Within HSE06, SnMnNa2S4 [I-4] (+2% biaxial strain parallel to (001)) is found to have a strain normal to the (001) plane of -4.175 %.
Within r²SCAN, Ga2InP3 [P3m1] (+0.8% biaxial strain parallel to (0001)) is found to have a volume of 22.3 Å³ per atom.
Ga3InP3As [Amm2] was studied in GFN1-xTB (tight binding) (remark: without LO-TO splitting), where its highest zone-center phonon frequency equals 337 cm⁻¹.
Al3Ga2InSb6 [P3m1] (pressure: 1 GPa) was studied in r2SCAN+D3(BJ)+SOC, where its volume equals 29.2 Å³ per atom.
Within r²SCAN, Pt4Si3Ge [Pm] (-3% uniaxial strain along [001]) is found to have a volume of 15.3 Å³ per atom.
GaAlRb2SiGe [Cm] was studied in PET-MAD-S 1.6 (machine-learned potential), where its shear modulus (Hill average) equals 24.29 GPa, its Young's modulus (Hill average) equals 58.62 GPa, its highest zone-centre vibration of the computed cell equals 428.6 cm⁻¹, its energy of mixing from Rb2Ga2SiGe and Rb2Al2SiGe in the P-6m2 structure equals 0.677 meV/atom, its Poisson's ratio (Hill average) equals 0.206 and its longitudinal speed of sound in a polycrystal equals 4.385 km/s.
Within MS-B86bl, InAg3 [Pmm2] is found to have a volume of 18.3 Å³ per atom. As measured, InAg3 (Pm-3m) has a volume of 17.79 Å³/atom (diffraction).
Within PET-OMat-S (machine-learned potential), LaAg2SnGe [I4mm] is found to have a lowest optical phonon at the zone centre (negative if imaginary) of 38.21 cm⁻¹.
TiSiO4 [I-4] (+2% (001) biaxial strain, out-of-plane dimension fixed) was studied in HSE06, where its calculated band gap equals 5.58 eV.
PbTiCa2O6 [Fm-3m] was studied in HISS, where its calculated band gap equals 4.54 eV.
Within PET-MAD-S 1.6 (machine-learned potential), Hf2TiSnC4 [P3m1] is found to have a formation energy of -0.17 eV per atom.
ZrSeS [P2/m] was studied in LDA, where its calculated band gap equals 0.34 eV. As measured, ZrSeS (P-3m1) has a band gap of 1.46 eV (single crystal, n-type, approximate).
PtLuGe3 [I4mm] (in the unit cell of LaPtGe3) was studied in r2SCAN-L, where its density of states within about 0.2 eV of the Fermi level equals 0.297 states/eV per atom.
ScInAu2Se3S [P1] was studied in PBEsol, where its shear modulus (Hill average) equals 13.31 GPa, its Young's modulus (Hill average) equals 35.68 GPa, its Poisson's ratio (Hill average) equals 0.340, its longitudinal speed of sound in a polycrystal equals 2.741 km/s and its transverse speed of sound in a polycrystal equals 1.350 km/s.
PbCdBa [P63/mmc] was studied in PBEsol, where its density of states within about 0.2 eV of the Fermi level equals 0.194 states/eV per atom, its shear modulus (Hill average) equals 20.05 GPa, its Young's modulus (Hill average) equals 48.92 GPa, its elastic constant C11 equals 79.97 GPa, its elastic constant C12 equals 21.98 GPa and its elastic constant C13 equals 22.31 GPa.
Within mBJ, Al2PdF6 [Fm-3m] (in the unit cell of PdTl2F6) is found to have a calculated band gap of 1.43 eV.